Calculated properties

| Compound | Symmetry | System | measured | Functional | Result |
|---|---|---|---|---|---|
| In4GaAs5 | Imm2 | +2.25% shear strain between [010] and [100] | In0.8Ga0.2As (alloy, zinc blende, F-43m): band gap = 0.55 eV (film, 77 K, photoluminescence) | hybrid DFT (HSE06) | calculated band gap 0.4 eV |
| InP | - | ε_biax = +1% in the (001) plane | - | GFN1-xTB (tight binding) | lowest optical phonon at the zone centre (negative if imaginary) 327.6 cm⁻¹ |
| LiNbO3-type MgTiO3 | R3c | - | MgTiO3 (R-3): bulk modulus = 161 GPa (single crystal, high-pressure single-crystal X-ray diffraction) | MACE-MPA-0 (machine-learned potential) | bulk modulus 155 GPa |
| rhombohedral ZnSiN2 | R3m, no. 160 | at 15 GPa | - | DFT-LDA | mean electron effective mass 0.45 m_e |
| hexagonal Sc2GaAlO6 | P-6m2, no. 187 | under uniaxial strain of +1.6% in the [0001] direction, other dimensions fixed | - | hybrid DFT (HSE06) | calculated band gap 4.9 eV |
| rhombohedral Li4MnCo3O8 | R-3m, no. 166 | ε_biax = -1% in the (0001) plane | - | DFT (PBE) | volume 8 Å³/atom |
| rhombohedral Ag2I3 | R-3c, no. 167 | - | - | GFN1-xTB (tight binding) | volume 32 Å³/atom |
| orthorhombic Lu2Co3Si5 | Ibam, no. 72 | - | - | PET-OMat-S (machine-learned potential) | formation energy -0.8 eV/atom |
| Pb2HfZrO6 | Pmm2 | - | - | hybrid DFT (HSE06) | calculated band gap 3.2 eV |
| orthorhombic TaMoIr3Co3 | Amm2, no. 38 | ε_biax = -1.5% in the (010) plane | - | MACE-MPA-0 (machine-learned potential) | volume 13 Å³/atom |
| orthorhombic CdZnSnO4 | Imma, no. 74 | uniaxial strain ∥ [100]: -1.5% | - | HSE06@PBE | calculated smallest direct gap 2.072 eV |
| orthorhombic Na4Cr4PAs3 | Pmm2, no. 25 | uniaxial strain ∥ [001]: +0.8% | - | DFT (PBEsol) | density of states within about 0.4 eV of the Fermi level 0.530 states/eV per atom; spin polarisation near the Fermi level -11.22 %; largest spin moment on one atom 2.050 μB; energy relative to the unstrained cell 0.257 meV/atom; uniaxial stress, positive in tension 0.422 GPa |
| CdZnNb2Se7 | C2 | - | - | DFT (PBEsol) | mean distance from the Se site to its first shell of neighbours 2.533 Å |
| rhombohedral Fe2CoNi2 | R-3m, no. 166 | - | - | DFT (r2SCAN) | density of states within about 0.2 eV of the Fermi level 0.801 states/eV per atom; spin polarisation near the Fermi level -67.25 %; largest spin moment on one atom 2.839 μB |
| orthorhombic SrTiPt2Ga2 | Imm2, no. 44 | at 0.5 GPa | - | DFT (r2SCAN) | volume 19 Å³/atom |
| tetragonal Al2Sn | I4/mmm, no. 139 | fixed Al2Pb cell | - | DFT (PBE) | mean Fermi velocity 11.71 10⁵ m/s |